Crystal & Symmetry & Case & Theory & Result & measured \\
\hline
Hf₂Ba₂P₃Cl₃ & P-6m2, #187 & -3% biaxial strain in the (0001) plane & PBEsol & density of states within about 0.2 eV of the Fermi level 0.262 states/eV per atom; energy relative to the unstrained cell 12.46 meV/atom; mean in-plane stress, positive in tension -2.741 GPa & - \\
NiZr₃Si₄ & Pm, #6 & on the lattice of Ti3NiSi4 & PBEsol & density of states within about 0.2 eV of the Fermi level 0.423 states/eV per atom & - \\
Zr₂SiGeO₈ & I-4, #82 & - & PBEsol & volume 10 Å³/atom & - \\
fluorite-type CoSi₂ & - & -1.2% uniaxial strain along [111] & CHGNet 0.3.0 (machine-learned potential) & lowest optical phonon at the zone centre (negative if imaginary) -107.3 cm⁻¹ & - \\
SiGe & C2/c, #15 & - & GW (G₀W₀@PBEsol) & calculated smallest direct gap 1.070 eV & - \\
GaLiCl₄ & - & atomically thin sheet & PBE & calculated smallest direct gap 3.386 eV & - \\
LuTiSi2O7 & C2/c & - & r2SCAN & density 4.986 g/cm³; mean distance to the nearest neighbour 1.717 Å; lattice constant a 10.23 Å; lattice constant b 8.641 Å; lattice constant c 6.605 Å; β of the conventional cell 116.8 ° & - \\
rhombohedral Al4C3 & R-3m & -2% uniaxial strain along [0001] & PET-OMAD-S (machine-learned potential) & volume 11 Å³/atom & unstrained Al4C3 (R-3m): volume = 11.42 Å³/atom (diffraction) \\
NiCuCo & P3m1, #156 & - & PBEsol & density 9.390 g/cm³; mean distance to the nearest neighbour 2.434 Å; lattice constant a 2.462 Å; lattice constant c 6.102 Å; mean distance from the Cu site to its 12 nearest neighbours 2.488 Å & - \\
red HgI₂ & - & - & HSE06@PBE & calculated smallest direct gap 1.944 eV & band gap = 2.1 eV (tetragonal (red), single crystal) \\
Fe₉SrSi₅ & P6₃/mmc, #194 & - & PBE & lattice constant a 6.814 Å; lattice constant c 10.36 Å & - \\
Al₄NiRhRu₂ & R-3m, #166 & -3% uniaxial strain along [0001] & PW91 & volume 13 Å³/atom & - \\
AlInN₂ & P3m1, #156 & - & GW (G₀W₀@PBE) & calculated band gap 1.7 eV & Al0.5In0.5N (alloy, wurtzite, P63mc): optical gap = 2.56 eV (film, sputtered on sapphire, degenerate n-type 10^20-10^21 cm-3, Burstein-Moss shifted) \\
FeOCl & P2/c & - & rev-vdW-DF2 & largest spin moment on one atom 3.554 μB & - \\
Na4Au3 & Cmmm & -0.5% biaxial strain in the (001) plane & MACE-MPA-0 (machine-learned potential) & volume 22 Å³/atom & - \\
Al₂YScN₄ & P2/m, #10 & -3% biaxial strain in the (010) plane & SevenNet-0+D3(BJ) (machine-learned potential) & volume 10 Å³/atom & - \\